## orthorhombic GeO₂ (space group Pbca)
DFT (PBEsol) results
harmonic average of the effective mass of holes over crystal directions: 3.965 m0
median energy of optical excitations: 9.953 eV

## orthorhombic B₄Nb₃ (space group Immm), under +3% shear between [010] and [100]
SevenNet-0 (machine-learned potential) results
strain energy: 2.942 meV per atom
τ_shear: 2.994 GPa

## monoclinic Fe₅InS₈ (space group C2/m)
MACE-MPA-0 (machine-learned potential) results
lowest q = 0 optical phonon frequency ν_opt (minus sign if imaginary): -83.36 1/cm

## TiGeSi2O8 (space group Pm)
DD-r2SCANH results
computed minimum direct band gap: 3.709 eV

## orthorhombic HfN₈O₄Ti₇ (space group Imm2)
DFT (PBEsol) results
remark: doubtful
CBM effective mass: 0.26 m0

## rhombohedral Ag₃Cu₃Sn₂ (space group R3m), pressure: 1.5 GPa
PET-OMat-S (machine-learned potential) results
average volume per atom: 16.8 Å^3/atom

## cubic Ba₄Pd (space group Pm-3m)
DFT (PBEsol) results
electronic DOS in a window of about ±0.2 eV centered on the Fermi energy: 0.858 states/eV per atom
G_VRH: 9.58 GPa
E_VRH: 23.98 GPa
elastic stiffness c11: 30.04 GPa
elastic stiffness c12: 9.15 GPa
elastic stiffness c44: 9.04 GPa

## triclinic CuPS₃ (space group P-1)
DFT (PBEsol) results
average volume per atom: 21.4 Å^3/atom

## orthorhombic Hg₃S₂Se₂Zn (space group Cmm2), under uniaxial strain of -1% in the [100] direction
r2SCAN meta-GGA results
strain energy: 0.419 meV per atom
uniaxial stress (tension positive): -0.476 GPa

## triclinic AlGaLi₂SSe₃ (space group P1)
HSE06 hybrid DFT results
density: 3.520 g/cm3
average nearest-neighbor distance: 2.362 Å
unit-cell edge length a: 5.766 Å
b-axis lattice constant: 5.825 Å
c-axis lattice parameter: 6.693 Å
average Li-site bond length (4 nearest neighbors): 2.524 Å

## orthorhombic C₂N₂ (space group Pbca), pressure: 0.5 GPa
HSE06+D3 results
computed band gap: 6.14 eV

## orthorhombic Al₂CdCu₄Te₈Zn (space group Amm2)
r2SCAN meta-GGA results
longest Cd–neighbour distance in the first coordination sphere: 2.794 Å

## tetragonal Mn₄PdSc₅ (space group P4/mmm)
MACE-MPA-0 (machine-learned potential) results
G_VRH: 34.56 GPa
E_VRH: 87.64 GPa
elastic stiffness c11: 90.52 GPa
elastic stiffness c12: 46.44 GPa
elastic stiffness c13: 49.28 GPa
elastic stiffness c33: 95.98 GPa

## trigonal SZn (space group P3m1), (10-10) plane strained biaxially by +1%
HSE06 hybrid DFT results
computed band gap: 3.29 eV
experiment: unstrained SZn (phase not stated): band gap 3.7 eV (0 K)

## NpRh2Ge2 (space group I4/mmm), +3% uniaxial strain along [001]
DFT (PBEsol) results
electronic DOS in a window of about ±0.2 eV centered on the Fermi energy: 1.745 states/eV per atom
spin polarization near E_F: 73.46 %
largest on-site spin moment: 3.650 Bohr magnetons
strain energy: 7.959 meV per atom
uniaxial stress (tension positive): 4.993 GPa

## trigonal CaIO₆Tl (space group P312), in the BaTlO₆I lattice
r2SCAN-L results
computed minimum direct band gap: 1.480 eV

## MgCdHgSe3 (space group C2221)
PBEsol+D3(BJ) results
remark: doubtful: this method may have relaxed the cell to another structure than the given one
CBM effective mass: 0.11 m0

## 1T-SiTe₂ (space group P-3m1)
r2SCAN+D4 results
computed band gap: 0.00 eV

## monoclinic Ge₂In₄La₃ (space group C2/m)
MACE-MPA-0 (machine-learned potential) results
remark: without LO-TO splitting
maximum zone-center phonon frequency (no LO-TO splitting): 175 1/cm

## NaSr4Ta3O12 (space group Im-3m)
HSE06 hybrid DFT results
computed band gap: 4.73 eV

## Mg2Nb2Sc (space group I4/mmm), on the lattice of Mg2Hf2Sc
DFT (PBEsol) results
computed band gap: 0.00 eV

## HfPd4Ga3 (space group R-3m)
WC results
average volume per atom: 15.3 Å^3/atom

## tetragonal CuO₈Zn₇ (space group P4/mmm), (110)-plane biaxial strain: +2%, cell clamped out of plane
r2SCAN meta-GGA results
electronic DOS in a window of about ±0.4 eV centered on the Fermi energy: 0.075 states/eV per atom
spin polarization near E_F: -81.62 %
largest on-site spin moment: 0.641 Bohr magnetons
⟨σ_∥⟩ (tension positive): 8.076 GPa

## orthorhombic Ca₃N₃Ti (space group Cmcm)
DFT-LDA results
electronic DOS in a window of about ±0.4 eV centered on the Fermi energy: 0.224 states/eV per atom

## monoclinic Se₄SnTa₂ (space group C2/m)
DFT (PBEsol) results
ΔE_f: -0.67 eV atom⁻¹

## trigonal S₃Se₅VW₃ (space group P3m1)
r2SCAN+D3(BJ) results
computed band gap: 0.00 eV

## cubic IrPb₂ (space group Fm-3m)
r2SCAN meta-GGA results
electronic DOS in a window of about ±0.2 eV centered on the Fermi energy: 0.385 states/eV per atom
mean carrier speed at the Fermi energy: 8.152 10⁵ m/s
G_VRH: 27.41 GPa
E_VRH: 75.15 GPa
elastic stiffness c11: 148.7 GPa
elastic stiffness c12: 70.88 GPa

## W4Ta3Mo9 (space group Pm-3m)
r2SCAN meta-GGA results
unit-cell edge length a: 6.363 Å
density: 13.80 g/cm3
average nearest-neighbor distance: 2.748 Å
minimum distance from Mo to its nearest neighbors: 2.740 Å
longest Mo–neighbour distance in the first coordination sphere: 2.771 Å

## rhombohedral BBe₂HO₃ (space group R-3c), (0001) plane strained biaxially by +3%
HSE06 hybrid DFT results
remark: doubtful
CBM effective mass: 1.39 m0

## InVO4 (space group Cmcm), at 15 GPa
PET-MAD-S 1.6+D3(BJ) (machine-learned potential) results
average volume per atom: 10.7 Å^3/atom
experiment: InVO4 (Cmcm) at ambient pressure: volume 13.53 Å³/atom (diffraction)

## Hf2TiSiO8 (space group P2/m), at 6 GPa
DFT (PBEsol) results
remark: doubtful
CBM effective mass: 1.20 m0

## PtS (space group P42/m), +2.25% shear strain between [100] and [001]
r2SCAN meta-GGA results
computed minimum direct band gap: 0.468 eV
experiment: unstrained PtS (P42/mmc): band gap 0.64 eV (thermal gap)